DFT results

PBE gives FeCo4 (#139) an elastic stiffness coefficient c13 of 164.7 GPa, an elastic stiffness coefficient c33 of 276.3 GPa, an elastic stiffness coefficient c44 of 114.5 GPa, a largest on-site spin moment of 2.575 μ_B, a Poisson's ratio (Hill) of 0.314 and a longitudinal acoustic velocity (polycrystalline average) of 5.994 km s⁻¹.
PBEsol gives alpha-cristobalite-like CO2(100) (#92) (8.1-Å-thick slab) a theoretical min. direct gap of 4.797 eV.
LDA predicts that Co substituting for Mn in Hf2Mn (Fd-3m) (1 in 8) (remark: doubtful: it includes the strain energy of another functional's geometry) has a substitution energy E_sub of -0.55 eV.
r2SCAN gives an isolated sheet of ZnBi2Se4 a VBM depth below vacuum of 5.75 eV.
PBEsol gives Al5P2As2Sb (#44) a cell volume per atom of 23.0 Å³ per atom.
PBE gives Li3AlGa2O6 (#12) (remark: doubtful: it includes the strain energy of another functional's geometry) a mixing enthalpy with respect to R-3m LiGaO2 and R-3m LiAlO2 of 8.522 meV atom⁻¹.
PBE+D3(BJ) gives InSb3Se3Te3 (#1) a theoretical occupied-unoccupied gap of 0.000 eV.
PBE predicts that a Sn atom occupying an Al lattice site (SnAl) (site 1 of 2) in InGa2Al2As5 (#8) (sublattice concentration 1/6) has a theoretical occupied-unoccupied gap of 0.000 eV.
PET-OMat-S (machine-learned potential) gives VGaSb (#151) a minimum optical phonon frequency ω_min at the Γ point (imaginary modes negative) of 85.66 cm⁻¹.
PBE gives MnFe2Pt3Ni6 (#25) a D(E) averaged from about 0.4 eV below to about 0.4 eV above EF of 0.824 states/eV per atom, a spin polarization around the Fermi energy of -32.18 % and a largest on-site spin moment of 3.430 μ_B.
r2SCAN predicts that a neutral O vacancy (next to 1 Ir and 2 Ti) in TiIrO4 (Cmmm) (24-atom cell) has a D(E) averaged from about 0.4 eV below to about 0.4 eV above EF of 0.409 states/eV per atom.
EAM (force field) gives Fe2Ni(10-10) (#164) (14.0-Å-thick slab) a surface energy of 1.77 J/m^2.
PBE gives the (11-20) surface of Ga4P2AsSb (R3m) (8.1 Å film) an avg. NN distance rNN of 2.418 Å, a vertical distance between the film's topmost and bottommost nuclei of 7.354 Å and a shortest interatomic distance of 2.352 Å.
LDA gives an isolated sheet of tetragonal SnO (3-layer) a theoretical min. direct gap of 1.744 eV. Measurements on bulk SnO (P4/nmm) find a smallest direct gap of 2.5 eV.
PBEsol gives FeTeS(010) (#31) (9.7-Å-thick slab) (remark: doubtful: it includes the strain energy of another functional's geometry) a surface energy of 1.65 J/m^2.
PBEsol predicts that brookite TiO2(010) (#61) (9.3-Å-thick slab) (remark: doubtful: it includes the strain energy of another functional's geometry) has a surface energy of 0.93 J/m^2. In experiments on TiO2 (brookite, Pbca), the mean surface energy is 1 J/m² (calorimetry).
PBE predicts that InGa3PAs2Sb (#25) (remark: doubtful: the gap is so narrow that the bands may be inverted) has a hole effective mass (harmonic mean over directions) of 0.058 m₀.
PBEsol predicts that a Zn atom occupying an Al lattice site (ZnAl) (4-fold site) in theta-Al2O3 (sublattice concentration 1/16) (remark: doubtful) has a total spin magnetic moment of the cell of 0.000 μ_B and a largest on-site spin moment of 0.000 μ_B.
PBEsol gives hexagonal close-packed Zn(0001) (7.2-Å-thick slab) a work function Φ of 4.50 eV. As measured, the (0001) surface of Zn (P63/mmc) has a work function of 4.4 eV (single crystal, (0001) face, photoemission).
MACE-MPA-0 (machine-learned potential) gives Co2NiRuSi8 (Pmm2) a cell volume per atom of 13.6 Å³ per atom.
PET-OMat-S (machine-learned potential) gives Sn3Si3Ge10 (#44) a Voigt–Reuss–Hill shear modulus of 37.02 GPa, an E_Hill of 90.35 GPa, a max. Γ phonon freq. (computed cell) of 370.4 cm⁻¹ and a mixing enthalpy with respect to Amm2 Sn3Ge5 and Amm2 Si3Ge5 of 14.85 meV atom⁻¹.
PBE predicts that PtHgIn (P42/mmc) (remark: doubtful: the k-mesh, or the interpolation on it, may be too coarse) has a D(E) averaged from about 0.4 eV below to about 0.4 eV above EF of 0.414 states/eV per atom.
HSE06 gives Th2CeO6(001) (#71) (11.7-Å-thick slab) an E_vac − E_CBM of 1.94 eV.
MACE-MPA-0 (machine-learned potential) gives PdNiSi2(100) (#31) (5.1-Å-thick slab) a surface energy of 1.49 J/m^2.
PBE predicts that Sn substituting for Fe in MnFe2O4 (I41/amd) (1 in 8) has a cell parameter a of 6.043 Å.
r2SCAN predicts that In2Ga2As3Sb (Pm) has a cell parameter a of 6.940 Å, a cell length b of 4.216 Å and a length of lattice vector c of 7.402 Å.
PBE predicts that NbVAs4(010) (#8) (8.4-Å-thick slab) has a work function Φ of 4.49 eV.
WC gives the (001) surface of rutile VO2 (P42/mnm) (6.8 Å film) a D(E) averaged from about 0.2 eV below to about 0.2 eV above EF of 0.678 states/eV per atom.
LDA predicts that a Sb atom occupying a Sn lattice site (SbSn) in IrSn2 (#225) (with 6.25% antimony) (remark: doubtful: the k-mesh, or the interpolation on it, may be too coarse) has a D(E) averaged from about 0.4 eV below to about 0.4 eV above EF of 0.410 states/eV per atom.
PBEsol gives ScTaMnCo (P4mm) a cell parameter a of 3.050 Å, a length of lattice vector c of 6.131 Å, a density ρ of 9.891 g cm⁻³, an avg. NN distance rNN of 2.605 Å and a shortest interatomic distance of 2.550 Å.
SCAN predicts that a neutral O interstitial in diamond cubic Si (Fd-3m) (32-atom cell, from the pure elements) (remark: doubtful: it includes the strain energy of another functional's geometry) has a formation energy of -2.71 eV.
PBE gives zincblende SnC(110) (#216) (5.4-Å-thick slab passivated with hydrogen) a VBM depth below vacuum of 4.72 eV.